RbCuMnN2 [P-4m2]; MACE-MPA-0 (machine-learned potential); formation enthalpy 0.02 eV/atom
GeSi$_{4}$C$_{5}$ [R3m]; DFT (PBE); formation enthalpy -0.13 eV/atom
Ga$_{6}$AlN$_{2}$As$_{5}$ [Cm]; DFT (PBE); formation enthalpy -0.24 eV/atom
PbAl$_{2}$SnO$_{6}$ [R3]; DFT (PBE); formation enthalpy -2.02 eV/atom
GeCSi$_{2}$O$_{8}$ [P3]; DFT (PBEsol) (remark: doubtful: it includes the strain energy of another functional's geometry); formation enthalpy -1.98 eV/atom
Ge$_{2}$SbGaTe$_{5}$ [P3m1]; DFT-LDA (remark: doubtful: it includes the strain energy of another functional's geometry); formation enthalpy -0.10 eV/atom
WSnS$_{4}$ [P3m1]; DFT-LDA; formation enthalpy -0.52 eV/atom
LaFe2 [Fd-3m], spins ferromagnetic; DFT (PBEsol); formation enthalpy 0.11 eV/atom
α-manganese sesquioxide [Ia$\bar{3}$]; DFT (PBEsol); formation enthalpy -1.68 eV/atom; vs measured: formation enthalpy = -959 kJ/mol (bixbyite, 298 K)
CaVCl$_{5}$ [C2/c]; DFT (PBEsol); formation enthalpy -1.72 eV/atom
Ba$_{8}$Bi$_{4}$OH$_{2}$ [I4/mmm]; MACE-MPA-0 (machine-learned potential); formation enthalpy -1.12 eV/atom
Pb$_{3}$Si$_{3}$Sb$_{8}$ [Pm]; PET-MAD-S 1.6 (machine-learned potential); formation enthalpy 0.23 eV/atom
niobium(V) oxide [Pmmn]; DFT (PBE) (remark: doubtful: it includes the strain energy of another functional's geometry); formation enthalpy -2.67 eV/atom; vs measured: Nb2O5 (phase not stated): formation enthalpy = -455.2 kcal/mol (298 K, combustion calorimetry)
Zn2Fe3NiO8 [R-3m]; PBE+U; formation enthalpy -1.62 eV/atom
SnCSe$_{4}$ [C2/m]; MACE-MPA-0 (machine-learned potential); formation enthalpy 0.27 eV/atom
ScHF$_{2}$ [P4/mmm]; DFT (PBE); formation enthalpy -2.75 eV/atom
indium monoselenide [I4/mcm]; rev-vdW-DF2; formation enthalpy -0.46 eV/atom; vs measured: InSe (phase not stated): formation enthalpy = -28.2 kcal/mol (298 K, combustion calorimetry)
aluminum monoxycarbide [Ima2]; PBE+D4 (remark: doubtful: it includes the strain energy of another functional's geometry); formation enthalpy -1.24 eV/atom
TiHf [R$\bar{3}$m]; r2SCAN meta-GGA (remark: doubtful: it includes the strain energy of another functional's geometry); formation enthalpy 0.15 eV/atom
nickel arsenide [Cmc2$_{1}$]; DFT (PBEsol); formation enthalpy -0.33 eV/atom; vs measured: NiAs (hexagonal, P63/mmc): formation enthalpy = -72 kJ/mol (298 K)
MgSn$_{2}$SSe$_{2}$ [P$\bar{3}$m1]; PET-OMat-S (machine-learned potential); formation enthalpy -0.67 eV/atom
zirconium silicate [P$\bar{4}$m2]; DFT (PBEsol) (remark: doubtful: it includes the strain energy of another functional's geometry); formation enthalpy -2.63 eV/atom; vs measured: ZrSiO4 (phase not stated): formation enthalpy = -2022.1 kJ/mol (298 K)
TaWN2 [P-6]; DFT-LDA (remark: doubtful: it includes the strain energy of another functional's geometry); formation enthalpy -0.92 eV/atom
RbLaZr2O6 [P4/mmm]; DFT (PBE); formation enthalpy -3.19 eV/atom
MoCoNiSi$_{6}$ [Imm2]; DFT (PBE) (remark: doubtful: it includes the strain energy of another functional's geometry); formation enthalpy -0.24 eV/atom
cobalt aluminate [Fd$\bar{3}$m]; DFT (PBEsol) (remark: not the ground state); formation enthalpy -2.44 eV/atom; vs measured: formation enthalpy = -2.8829 eV/atom (298 K)
NiWO4 [P2/c], spins ferromagnetic; DFT (PBE); formation enthalpy -1.68 eV/atom; vs measured: NiWO4 (P2/c): formation enthalpy = -1127 kJ/mol
P$_{2}$Te$_{2}$S, free-standing 2D crystal; DFT (PBE); formation enthalpy 0.12 eV/atom
SnSi$_{4}$Ge$_{5}$ [R3m]; DFT (PBEsol); formation enthalpy 0.05 eV/atom
ZrSn$_{3}$S$_{3}$Se$_{5}$ [Pm]; PET-OMat-S+D3(BJ) (machine-learned potential); formation enthalpy -0.67 eV/atom
NaEu4B3N6 [Im-3m]; PBE+U; formation enthalpy -1.20 eV/atom
In$_{2}$GaSe$_{3}$ [Immm]; DFT (PBEsol) (remark: doubtful: it includes the strain energy of another functional's geometry); formation enthalpy -0.41 eV/atom